Simulation summary

BEEF-vdW predicts that hexagonal LuPdAl (10-10) [P-62m] (18.6 Å slab) (remark: doubtful: it includes the strain energy of another functional's geometry) has a surface energy γ of 1.5 J m⁻².

HISS predicts that orthorhombic SrO2 (100) [Immm] (18.9 Å slab) has an E_vac − E_CBM of 0.7 eV.

HSE06 gives rhombohedral MgMn2SnO6 [R3] a theoretical E_gap (HOMO-LUMO) of 1.252 eV and a highest spin magnetic moment among all atomic sites of 4.231 μ_B.

PBEsol gives a (100) film of SrInP (~7 Å thick, indexed on the ordered crystal's axes, outermost Sr replaced by Ca) (remark: doubtful) a DOS near E_F (about ±0.2 eV) of 0.347 states/eV per atom.

M05-2X gives a neutral S interstitial in BaZnS2O8 [P-3] (36-atom cell) a theoretical largest eigenvalue gap in the neighborhood of the Fermi level of 8.154 eV and a theoretical E_gap (HOMO-LUMO) of 8.154 eV.

HSE06 predicts that a Te-for-Sb substitution (next to 1 Al and 3 In) in trigonal InAl5P4Sb2 [P3m1] (on 1 of 6 sublattice sites) (remark: doubtful: it includes the strain energy of another functional's geometry) has a substitution energy of 0.1 eV.

r2SCAN+D3(BJ) predicts that a sheet of 1T'-MoTe2 (2-layer slab) has an average nearest-neighbor distance ⟨d_NN⟩ of 2.733 angstrom, a height difference Δz between the highest and lowest atoms of 11.21 angstrom and an average interlayer spacing of 7.106 angstrom.

r2SCAN+rVV10 gives a neutral S-on-Se antisite (site 2 of 3) in monoclinic Ge4SSe3 [P21/m] (supercell of 32 atoms) an average outward relaxation of the first-neighbor shell around the defect of -0.071 angstrom and a max. displacement of host atoms of 0.077 angstrom.

MACE-MPA-0 (machine-learned potential) predicts that a N-for-O substitution (site 1 of 3) in orthorhombic SnGa2O4 [Ama2] (on 1 of 24 sublattice sites) has a substitution energy of 3.7 eV.

PBEsol predicts that the (001) surface of Ta3GeSi5 [C2] (6.6 Å film) has a DOS near E_F (about ±0.2 eV) of 0.747 states/eV per atom.

r²SCAN predicts that a Zr-for-Ta substitution in rhombohedral Ba2BiTaO6 [R-3] (on 1 of 4 sublattice sites) (remark: doubtful: the moment doesn't fit the electron count, so bands are partly filled on this k-mesh) has a net magnetic moment of the simulation cell (spin only) of 0.767 μ_B and a highest spin magnetic moment among all atomic sites of 0.049 μ_B.

LDA gives monoclinic MnGeCl4 [C2/m] a highest spin magnetic moment among all atomic sites of 4.308 μ_B and a harmonic mean of the directional hole effective masses of 1.186 m0.

r²SCAN predicts that a Fe-for-Si substitution in orthorhombic HfPtSi [Pnma] (on 1 of 8 sublattice sites) (remark: doubtful: the moment doesn't fit the electron count, so bands are partly filled on this k-mesh) has a theoretical E_gap (HOMO-LUMO) of 0.000 eV.

N12 predicts that tetragonal Cd3SnSe4 (100) [I-42m] (9.4 Å slab) has an ionization energy of 4.9 eV.

SOGGA predicts that the (110) surface of Cu2O [Cmcm] (13.1 Å film) has a theoretical minimum direct band gap of 0.630 eV. Experiment gives bulk Cu2O (cuprite, Pn-3m) a band gap of 2.17 eV.

HISS predicts that a neutral missing Ni atom in rhombohedral Li2NiO6I [R3] (supercell of 40 atoms) has a net magnetic moment of the simulation cell (spin only) of 0.000 μ_B and a highest spin magnetic moment among all atomic sites of 0.531 μ_B.